Simulation summary

With r2SCAN, we obtain for ZrHfO4 [R-3m, no. 166] an a of 3.580 angstrom, a lattice constant c of 17.54 angstrom, a mass per unit volume of 8.541 g/cc and a ⟨dNN⟩ of 2.183 angstrom.
Calculations on Al6Mn [Cmcm, no. 63] (under biaxial strain of +1.5% in the (001) plane) with PBE yield an a of 7.638 angstrom, a b-axis length of 6.551 angstrom, a lattice constant c of 8.753 angstrom, a mass per unit volume of 3.288 g/cc, a ⟨dNN⟩ of 2.515 angstrom and a shortest Al–X distance (X in the first shell) of 2.445 angstrom. When Al6Mn (Cmcm) is measured, a = 7.552, b = 6.498, c = 8.87 Å (on the paper's own axes). When unstrained Al6Mn (Cmcm) is measured, the density is 3.307 g/cm³ (X-ray).
With LDA, we obtain for Si2N2O [Cmc2_1, no. 36] an a of 8.864 angstrom, a b-axis length of 5.484 angstrom, a lattice constant c of 4.835 angstrom, a mass per unit volume of 2.831 g/cc, a ⟨dNN⟩ of 1.659 angstrom and a shortest N–X distance (X in the first shell) of 1.715 angstrom. As measured, it has a = 8.871, b = 5.491, c = 4.85 Å (diffraction, on the paper's own axes) and a density of 2.81 g/cm³ (orthorhombic, theoretical (full) density).
Calculations on Rh4Eu2BaGe16 [I4/mmm, no. 139] with PBE+U yield an a of 6.592 angstrom and a lattice constant c of 22.05 angstrom.
With PBE, we obtain for YLaO3 [P3m1, no. 156] (under biaxial strain of +2.4% in the (0001) plane) an a of 3.904 angstrom, a lattice constant c of 5.882 angstrom, a mass per unit volume of 5.900 g/cc, a ⟨dNN⟩ of 2.338 angstrom, a shortest Y–X distance (X in the first shell) of 2.195 angstrom and a longest Y bond length in the first coordination shell of 2.290 angstrom.
Calculations on CeTl3F6 [Fm-3m, no. 225] with PBEsol yield an a of 9.659 angstrom, a mass per unit volume of 6.391 g/cc, a ⟨dNN⟩ of 2.502 angstrom, a shortest Ce–X distance (X in the first shell) of 2.224 angstrom and a longest Ce bond length in the first coordination shell of 2.224 angstrom.
Calculations on ScBSe3 [I-4m2, no. 119] (under biaxial strain of +1.5% in the (001) plane) with PBE yield an a of 3.679 angstrom, a lattice constant c of 15.63 angstrom, a mass per unit volume of 4.596 g/cc, a ⟨dNN⟩ of 2.348 angstrom, a shortest B–X distance (X in the first shell) of 2.180 angstrom and a longest B bond length in the first coordination shell of 2.180 angstrom.
Calculations on NbAlN2Br2 [Pm, no. 6] (under biaxial strain of +0.5% in the (100) plane) with PBE+D3(BJ) yield an a of 5.631 angstrom, a b-axis length of 3.277 angstrom, a lattice constant c of 5.688 angstrom, a mass per unit volume of 4.896 g/cc, a ⟨dNN⟩ of 2.193 angstrom and a shortest N–X distance (X in the first shell) of 1.918 angstrom.
With r2SCAN, we obtain for HgMgS2 [R3m, no. 160] (under biaxial strain of +1.5% in the (0001) plane) an a of 4.169 angstrom, a lattice constant c of 19.69 angstrom, a mass per unit volume of 4.858 g/cc, a ⟨dNN⟩ of 2.490 angstrom, a shortest Hg–X distance (X in the first shell) of 2.565 angstrom and a longest Hg bond length in the first coordination shell of 2.577 angstrom.
With PBE, we obtain for Ga4Co4Sr3 [I-43m, no. 217] an a of 7.566 angstrom.
Calculations on LiNbO3-type TiNiO3 (under biaxial strain of +1% in the (0001) plane) with r2SCAN yield an a of 5.055 angstrom, a lattice constant c of 13.71 angstrom, a mass per unit volume of 5.076 g/cc, a ⟨dNN⟩ of 1.903 angstrom, a shortest O–X distance (X in the first shell) of 1.868 angstrom and a longest O bond length in the first coordination shell of 2.135 angstrom. In experiments on TiNiO3 (R3c), a = 5.021, c = 13.84 Å (film, high-resolution X-ray diffraction). In experiments on unstrained TiNiO3 (R-3), the density is 5.08 g/cm³.
With PBE, we obtain for Sc2H3P3O9 [P6_3/m, no. 176] (under biaxial strain of +1.5% in the (0001) plane) an a of 8.672 angstrom, a lattice constant c of 7.778 angstrom, a mass per unit volume of 2.163 g/cc, a ⟨dNN⟩ of 1.551 angstrom, a shortest Sc–X distance (X in the first shell) of 2.027 angstrom and a longest Sc bond length in the first coordination shell of 2.225 angstrom. Experimentally, unstrained Sc2H3P3O9 (P63/m) has a = 8.306, c = 7.697 Å (293 K, diffraction).
Calculations on Zn2SrSb2 [P-3m1, no. 164] with r2SCAN yield an a of 4.513 angstrom, a lattice constant c of 7.743 angstrom, a mass per unit volume of 5.617 g/cc and a ⟨dNN⟩ of 2.837 angstrom. Experiment gives Zn2SrSb2 (P-3m1) a = 4.5, c = 7.716 Å (polycrystal, powder X-ray diffraction).
Calculations on TaNb2TiSi4 [Pmm2, no. 25] with PBEsol yield an a of 3.351 angstrom, a b-axis length of 7.795 angstrom, a lattice constant c of 4.688 angstrom, a mass per unit volume of 7.145 g/cc, a ⟨dNN⟩ of 2.600 angstrom and a shortest Si–X distance (X in the first shell) of 2.575 angstrom.
Calculations on Co5Fe5V2Dy [Imm2, no. 44] with PBE yield an a of 4.643 angstrom, a b-axis length of 8.377 angstrom and a lattice constant c of 8.398 angstrom.
With PBE, we obtain for Bi2TlRbO4 [C2, no. 5] (uniaxial strain ε = +2% along [100]) an a of 7.975 angstrom, a mass per unit volume of 6.801 g/cc, a ⟨dNN⟩ of 2.276 angstrom, a shortest O–X distance (X in the first shell) of 2.114 angstrom and an average transverse strain of -1.022 %.
With PBEsol, we obtain for B4N2AsP [P1, no. 1] (uniaxial strain ε = -1% along [001]) an a of 3.284 angstrom, a b-axis length of 5.074 angstrom, a lattice constant c of 5.452 angstrom, a mass per unit volume of 3.641 g/cc, a ⟨dNN⟩ of 1.619 angstrom and a shortest P–X distance (X in the first shell) of 1.890 angstrom.
Calculations on scheelite WSrO4 [I4_1/a, no. 88] with PBEsol yield an a of 5.406 angstrom, a lattice constant c of 11.84 angstrom, a mass per unit volume of 6.438 g/cc, a ⟨dNN⟩ of 1.915 angstrom, a shortest O–X distance (X in the first shell) of 1.786 angstrom and a longest O bond length in the first coordination shell of 1.786 angstrom. Experiment gives it a = 5.41, c = 11.92 Å (H0_4 type) and a density of 6.35 g/cm³ (scheelite, calculated from X-ray cell).
With PBE+D3(BJ), we obtain for CuSb2GaTe5 [P3m1, no. 156] an a of 4.135 angstrom, a lattice constant c of 16.36 angstrom, a mass per unit volume of 6.955 g/cc and a ⟨dNN⟩ of 2.893 angstrom.
Calculations on ZnCd2MgS4 [P3m1, no. 156] (uniaxial strain ε = -1.2% along [11-20]) with PBEsol yield an a of 4.004 angstrom, a lattice constant c of 13.20 angstrom, a mass per unit volume of 4.048 g/cc, a ⟨dNN⟩ of 2.417 angstrom, a shortest Mg–X distance (X in the first shell) of 2.437 angstrom and a longest Mg bond length in the first coordination shell of 2.441 angstrom.
Calculations on TlTaO4 [Cmc21] (-0.8% biaxial strain in the (001) plane) with PBE yield an a of 3.724 angstrom, a b-axis length of 16.28 angstrom, a lattice constant c of 5.600 angstrom, a mass per unit volume of 8.792 g/cc, a ⟨dNN⟩ of 2.036 angstrom and a shortest Tl–X distance (X in the first shell) of 2.275 angstrom.
With PBE, we obtain for CdZnHg3SeTe4 [Cm, no. 8] (under biaxial strain of +0.8% in the (010) plane) an a of 23.94 angstrom, a b-axis length of 4.544 angstrom, a lattice constant c of 6.531 angstrom, a mass per unit volume of 6.649 g/cc, a ⟨dNN⟩ of 2.745 angstrom and a shortest Se–X distance (X in the first shell) of 2.720 angstrom.
Calculations on Fe2Mn [Fmmm, no. 69] with PBE yield an a of 2.796 angstrom, a b-axis length of 3.980 angstrom, a lattice constant c of 12.07 angstrom, a mass per unit volume of 8.238 g/cc and a ⟨dNN⟩ of 2.432 angstrom.
With PBEsol, we obtain for MnSe [P6_3/mmc, no. 194] (under an applied pressure of 8 GPa) (remark: not the ground state) an a of 3.555 angstrom, a mass per unit volume of 7.360 g/cc, a ⟨dNN⟩ of 2.473 angstrom, a shortest Se–X distance (X in the first shell) of 2.473 angstrom, a longest Se bond length in the first coordination shell of 2.473 angstrom and a relative change in volume ΔV/V0 of -13.95 %. Experiment gives MnSe (Fm-3m) at ambient pressure a density of 5.45 g/cm³. Experiment gives MnSe (NiAs type, P63/mmc) at ambient pressure a = 3.87, c = 6.3 Å (powder, 4.2 K, neutron diffraction).